Benchmark for C8P4N12S8 (P-1)

Volume: experiment: 19.72 Å³/atom (diffraction) | calculated: r2SCAN+rVV10 17.74 Å³/atom